First-principles data

Formula & Symmetry & System & Functional & Remark & Result & experiment \\
\hline
rhombohedral Al$_{5}$P$_{2}$As$_{3}$ & No. 160 & - & mBJ & - & calculated E$_{g}$ 2.10 eV & - \\
GeTiO3 & Pm-3m & - & TASK & doubtful & electron effective mass m* 0.69 mₑ & - \\
Co2S3O8 & C2/c & - & DFT-r2SCAN & - & largest local magnetic moment (spin contribution) 2.710 Bohr magnetons & - \\
BaSrZrSnO6 & F-43m & +3% uniaxial strain along [001] & PW91 & - & atomic volume 14.8 A^3/atom & - \\
rock-salt magnesium sulfide & No. 225 & 10 GPa & r²SCAN+D3(BJ)-ATM & - & ε$_{s}$ 10.5 & MgS (rock salt, Fm-3m) at ambient pressure: static permittivity = 11 \\
Cd5Hg3Te8 & Pm & +1.5% biaxial strain in the (010) plane & DFT (LDA) & - & longest Hg–X distance (X = first-shell neighbor) 2.814 Å; perpendicular strain ε$_{⊥}$ along the (010) normal -1.532 % & - \\
NiAl2 & P-3m1 & -1.6% uniaxial strain along [0001] & rev-vdW-DF2 & without LO-TO splitting & top zone-centre optical mode 363 cm^-1 & - \\
pyrite-type iridium oxide & - & - & DFT-r2SCAN & - & formation energy -0.86 eV per atom & IrO2 (P42/mnm): formation enthalpy = -249.4 kJ/mol \\
GeSb$_{2}$SeTe$_{3}$ & - & atomically thin sheet & DFT-PBE & doubtful & ionization potential 5.79 eV & - \\
cubic Mn$_{6}$Ni$_{8}$Au$_{8}$Si$_{7}$ & No. 225 & - & DFT-PBE & - & calculated lowest unoccupied minus highest occupied band energy on the Brillouin-zone sampling grid (can exceed the band gap, 0 if smaller than 0.1 eV) 0.00 eV & - \\
cubic V$_{4}$Ni$_{4}$SnSi$_{3}$ & No. 215 & [111] axis strained uniaxially by -0.8% & MACE-MPA-0 (machine-learned potential) & - & energy relative to the unstrained structure 0.485 meV/atom; uniaxial stress σ (positive in tension) -1.347 GPa & - \\
C14 ZrMn2 & P63/mmc & +0.75% uniaxial strain along [11-20] & DFT-PBEsol & - & magnetization M 0.32 Bohr magnetons per atom & - \\
hexagonal TiTaAlC & No. 186 & - & DFT-PBE & - & formation energy -0.70 eV per atom & - \\
beta-InSe & P63/mmc & - & DFT-HSE06 & - & calculated lowest direct bandgap 1.122 eV & band gap = 1.34 eV (as the energy of the lowest free exciton, at 17 K, by optical absorption, on a single crystal) \\
rhombohedral Ti$_{2}$Si$_{3}$C$_{5}$ & No. 160 & +2.4% biaxial strain parallel to (0001), zero out-of-plane strain & DFT-r2SCAN & - & directionally averaged hole effective mass (harmonic mean) 2.114 mₑ; energy relative to the unstrained structure 18.93 meV/atom; mean biaxial stress (tension positive) 10.65 GPa & - \\
trigonal Ba$_{3}$Si$_{6}$N$_{2}$O$_{12}$ & No. 147 & [1-100] axis strained uniaxially by -2% & DFT-PBEsol & doubtful & directionally averaged hole effective mass (harmonic mean) 1.845 mₑ & - \\
ScSb$_{3}$Se$_{2}$Te$_{4}$ & - & atomically thin sheet, +1.2% in-plane uniaxial strain perpendicular to the shortest lattice vector & DFT-PBE & doubtful & conduction band minimum below the vacuum level 4.08 eV & - \\
AgCuO6V2 & Cmcm, orthorhombic & - & DFT-r2SCAN & - & largest local magnetic moment (spin contribution) 0.520 Bohr magnetons & - \\
rhombohedral TiSn$_{3}$S$_{8}$ & No. 166 & ε = +2% along [1-100], all other strain components zero & DFT-r2SCAN & - & calculated lowest direct bandgap 0.895 eV & - \\
anatase-type tin dioxide & - & - & revPBE+D3(BJ) & - & atomic volume 13.9 A^3/atom & SnO2 (P42/mnm): volume = 11.92 Å³/atom (diffraction) \\
InPOF5 & C2/m & - & DFT-PBEsol & - & formation energy -2.36 eV per atom & - \\
cubic perovskite lanthanum scandate & No. 221 & - & WC & doubtful: it includes the strain energy of another functional's geometry & ΔE (vs. P2/m phase) -10.29 meV/atom & - \\
gamma-TiAl & P4/mmm & +2% uniaxial strain along [100] & EAM (force field) & - & lowest zone-centre optic mode frequency (negative when imaginary) 271.3 cm^-1 & - \\
MgZnW2O8 & P2 & +2% biaxial strain in the (001) plane & DFT-PBE & - & atomic volume 11.7 A^3/atom & - \\